Calculated properties

Formula	Space group	System	Theory	Remark	Result	measured
lithium zinc phosphide	-	(110)-oriented film, around 8 angstroms thick, outermost lithium swapped out for copper	DFT (PBEsol)	-	IP 4.56 eV	-
ordered W₀.₅Mo₀.₅N	P-6m2, hexagonal	oxygen incorporated on the nitrogen sublattice (O_N), 25% O doping, +1% biaxial strain in the (0001) plane	DFT (PBE)	-	unit cell dimension a 2.901 Å; unit cell dimension c 6.776 Å; ⟨d⟩ from the doped site to its 6 NNs 2.434 Å; volumetric strain based on volume per atom 18.21 %	-
c-elemental silicon	-	(1 1 1) face, 9.4 Å thick hydrogen-passivated film	DFT (PBEsol)	-	IP 4.79 eV	-
LaAgO₂	P6₃/mmc, hexagonal	-	HSE06@PBE	-	calculated maximum gap around the Fermi energy 4.189 eV; calculated energy gap between occupied and unoccupied states 4.189 eV	-
fcc titanium	-	(1 1 0) face, thickness t = 17.2 Å	DFT (r2SCAN)	-	density of states within about 0.2 eV of the Fermi energy 1.429 states/eV per atom	-
thenardite (anhydrous sodium sulfate)	Fddd, orthorhombic	-	DFT (PBEsol)	-	calculated energy band gap 5.09 eV	-
Sn₂CGe	P3m1, trigonal	(11-20) face, thickness t = 5.9 Å	SevenNet-l3i5 (machine-learned potential)	-	surface energy σ 0.08 J m⁻²	-
PdNiSi₂	Pmm2, orthorhombic	(1 1 0) face, thickness t = 6.8 Å	DFT (PBEsol)	-	surface energy σ 1.07 J m⁻²	-
AsPTe₃	-	isolated sheet	DFT (PBE)	-	IP 4.52 eV	-
Ga6NP2As3	Cm	-	hybrid DFT (HSE06)	doubtful: the step to a band edge, which was taken from another method's bands, may not hold here	calculated energy gap between occupied and unoccupied states 0.155 eV	-
potassium bismuthate	R-3, rhombohedral	-	DFT (PBE)	-	bulk elastic modulus 52 GPa	-
ordered CoGe₀.₅Si₀.₅	P2₁, monoclinic	(0 0 1) face, thickness t = 9.1 Å	DFT (PBE)	-	surface energy σ 1.82 J m⁻²	-
Pt3Se4Te2	P3m1	sheet, 1 layer	rev-vdW-DF2	-	density of states within about 0.2 eV of the Fermi energy 0.270 states/eV per atom	-
anti-CdI2-type Ti2O	P-3m1	-	PET-OMat-S (machine-learned potential)	-	volume per atom 12.3 Å^3/atom	-
ZnCd₂S₃	Cmc2₁, orthorhombic	-	PBE0	doubtful: it includes the strain energy of another functional's geometry	CdS–ZnS mixing energy (P63mc endmembers as reference) 4.273 meV atom⁻¹	-
BaYbPBr	R3m	(11-20) surface, 8.9 Å film	SevenNet-l3i5+D3(BJ) (machine-learned potential)	-	surface energy σ 0.74 J m⁻²	-
L12 TiZn3	Pm-3m	(111) surface, 11.1 Å film	DFT (PBEsol)	-	mean nearest-neighbour distance 2.676 Å; film thickness measured between the outermost atomic centers 8.847 Å; minimum nearest-neighbour distance 2.631 Å	-
SnSi₅	I-4m2, tetragonal	(1 0 0) face, 5.9 Å thick hydrogen-passivated film	HSE06@PBE	-	IP 4.92 eV	-
WMoSeTe₃	P3m1, trigonal	neutral native selenium interstitial (Seᵢ), 24-site supercell	rev-vdW-DF2	-	largest displacement magnitude among host-lattice atoms 0.363 Å	-
rhombohedral perovskite lanthanum gallium oxide	-	-	DFT (PBE)	-	volume per atom 12.2 Å^3/atom	volume = 11.91 Å³/atom (diffraction)
PtPdGe2	Pmn21	(100) surface, 7.3 Å film	DFT (PBEsol)	-	density of states within about 0.2 eV of the Fermi energy 0.431 states/eV per atom	-
ordered InP₀.₅As₀.₅	R3m, rhombohedral	(11-20) face, thickness t = 8.6 Å	MACE-MPA-0+D3(BJ) (machine-learned potential)	-	surface energy σ 0.69 J m⁻²	-
Cd₂SiGeAs₄	I-4, tetragonal	neutral missing silicon atom (V_Si), 32-atom cell, μi = μi(pure element)	PET-OMat-S (machine-learned potential)	-	defect formation energy 2.35 eV	-
CaMgCo₄S₈	F-43m, cubic	-	DFT (LDA)	-	CBM effective mass 0.39 m_0	-